Computed values

| crystal | space group | case | theory | remark | magnetization M [μB per atom] | expt. |
|---|---|---|---|---|---|---|
| lutetium chromium silicide (LuCr₂Si₂) | I4/mmm | - | WC | - | 0.00 | - |
| CuAgAsO₄ | I-4 | - | PBEsol | - | 0.13 | - |
| manganese vanadium cobalt silicide (MnVCo₆Si₄) | C2/m | in the MnVCo₆Ga₄ lattice | PBEsol | - | 0.82 | - |
| manganese hafnium antimonide (MnHfSb₂) | P-3m1 | - | mTASK | - | 1.15 | - |
| Hg2CuTi-type GaCoTi₂ | - | - | PBEsol | - | 0.50 | - |
| orthorhombic copper germanate | Pmma | (001)-plane biaxial strain: -1% | PBEsol+SOC | not the ground state | 0.20 | - |
| rutile VO2 | P42/mnm | - | LDA | - | 0.27 | - |
| manganese tungsten boride (MnWB₄) | Immm | - | LDA | - | 0.33 | - |
| barium manganese phosphide (BaMnP) | P4/nmm | - | optB88-vdW | - | 0.51 | - |
| ZrTiFeAl₃ intermetallic | R3m | - | LDA | - | 0.18 | - |
| MnRh₂In intermetallic | R-3m | - | rMS-RPBEl | - | 0.00 | - |
| Co₂Ba₂OSe₂F₂ | I4/mmm | - | r2SCAN | - | 0.67 | - |
| V₂ZrS₃Se₃ | P3m1 | - | r2SCAN | - | 0.24 | - |
| Ti₃NbCu₂ intermetallic | P4/mmm | in the Ti₃NbPd₂ lattice | PBEsol | - | 0.17 | - |
| GdSiO | C2/m | - | PBEsol | - | 0.00 | - |
| lanthanum iron germanide (LaFeGe) | I4₁md | - | r2SCAN+rVV10 | not the ground state | 0.92 | - |
| Fr2MoOCl5 | I4mm | - | PBEsol+SOC | - | 0.11 | - |
| CrCdAlF6 | P312 | on the lattice of CrCdInF6 | LDA | doubtful: it relaxed to a cell whose proportions differ from the given one's by over 8% | 0.33 | - |
| Mn₂OSe | I-42d | in the Zn₂OSe lattice | r2SCAN | - | 2.50 | - |
| neodymium osmium aluminum boride (NdOs₂Al₂B) | P4/mmm | - | r2SCAN | - | 0.57 | - |
| Hf2VSe4Te2 | P3m1 | on the lattice of Hf2SnSe4Te2 | optB88-vdW | - | 0.14 | - |
| tin vanadium sulfide (SnVS₄) | P2/m | - | AM05+SOC | - | 0.12 | - |
| calcium lanthanum vanadium oxide (CaLa₂VO₆) | R-3 | - | r2SCAN+D3(BJ) | - | 0.10 | - |
| TiV intermetallic | Cmmm | in the TiNb lattice | PBEsol+SOC | - | 0.77 | - |
| LuCo₄Au intermetallic | F-43m | - | vdW-DF | - | 0.92 | - |
| barium strontium nickel oxide (BaSr₂NiO₄) | C2/c | at a pressure of 7.5 GPa | SOGGA11 | - | 0.25 | - |
| B20 MnSi | P213 | +2.25% biaxial strain in the (001) plane, other dimensions held | r2SCAN | - | 1.03 | unstrained MnSi (cubic B20, P213): saturation moment per atom = 0.2 μB (single crystal, SQUID magnetometry) |
| NiC₂N₂SeS | Cm | uniaxial strain ∥ [010]: -1.5% | r2SCAN+rVV10 | - | 0.29 | - |
| MnZnSn intermetallic | P4/nmm | - | PBEsol | not the ground state | 0.73 | - |
| Ti2Ge2O7 | C2/m | on the lattice of Ti2Si2O7 | HSE06 | - | 0.18 | - |
| NaOsF6 | R-3 | - | PBEsol | - | 0.38 | - |
| CoPt | Pmma | - | PBEsol | - | 1.16 | CoPt (P4/mmm): saturation moment per atom = 1.2 μB (magnetization) |